SevenNet-l3i5 (machine-learned potential) run on In2GaYN4 (space group Pm, monoclinic) finished: volume = 15.4 Å^3/atom
rev-vdW-DF2 run on HfSSe (space group P3m1), +1.5% uniaxial strain along [1-100], other dimensions held finished: E(ε) − E(0) = 2.221 meV per atom, uniaxial normal stress (compression negative) = 2.025 GPa
LDA run on Na2Pt (space group P6_3/mmc, hexagonal) finished: lowest optical-branch frequency at the BZ center (negative for an imaginary mode) = -41.14 cm^-1
MACE-MPA-0 (machine-learned potential) run on MgCr4Se8 (space group R3m, rhombohedral) (remark: doubtful) finished: lowest optical-branch frequency at the BZ center (negative for an imaginary mode) = 58.63 cm^-1
MS2 run on SnHf2SiO8 (space group P2, monoclinic) finished: volume = 10.8 Å^3/atom
HSE06@PBE run on MgZnO2 (space group P-4m2, tetragonal), (001) plane strained biaxially by +1.5%, remaining dimensions unchanged finished: calculated bandgap = 3.48 eV; vs observed: MgZnO2 (alloy, P63mc): band gap = 4.5 eV (film)
PBEsol run on zirconium silicon sulfide (ZrSiS) (space group P4/nmm, tetragonal) finished: arithmetic mean of the Voigt and Reuss shear moduli = 96.60 GPa, isotropic Young's modulus in the Voigt–Reuss–Hill (VRH) scheme = 235.9 GPa, C11 = 269.7 GPa, C12 = 84.37 GPa, C13 = 81.72 GPa, C33 = 235.3 GPa
PBE run on Sr2Cl2BrI (space group R3m), +1.2% biaxial strain in the (0001) plane finished: cell parameter a = 4.884 Å, lattice parameter c = 31.10 Å, theoretical density = 3.511 g/cc, avg. NN distance rNN = 3.071 Å, min. Cl–1NN distance = 2.957 Å, distance from chlorine to the furthest atom in its first coordination sphere = 2.958 Å
PBE+D3(BJ) run on 1T-tin diselenide, (0001) biaxial strain, ε = +1.5% finished: cell parameter a = 3.899 Å, lattice parameter c = 5.896 Å, theoretical density = 5.918 g/cc, avg. NN distance rNN = 2.747 Å, min. Se–1NN distance = 2.747 Å, distance from selenium to the furthest atom in its first coordination sphere = 2.747 Å; vs observed: unstrained SnSe2 (CdI2 type (C6), P-3m1): a = 3.811 Å; unstrained SnSe2 (trigonal, P-3m1): density = 6.01 g/cm³
PBEsol+D3(BJ) run on MgCd2ZnTe4 (space group Cm, monoclinic), (001) biaxial strain, ε = -2% finished: calculated bandgap = 0.91 eV
MEAM (force field) run on Mn2FeCo (space group Immm, orthorhombic), (001) biaxial strain, ε = +1.6% finished: E(ε) − E(0) = 5.495 meV per atom, ⟨σ∥⟩ (tension positive) = 4.515 GPa
PET-MAD-S 1.6 (machine-learned potential) run on InGaN2 (space group P3m1, trigonal), uniaxial strain ∥ [1-100]: -1.5% finished: lowest optical-branch frequency at the BZ center (negative for an imaginary mode) = 110.0 cm^-1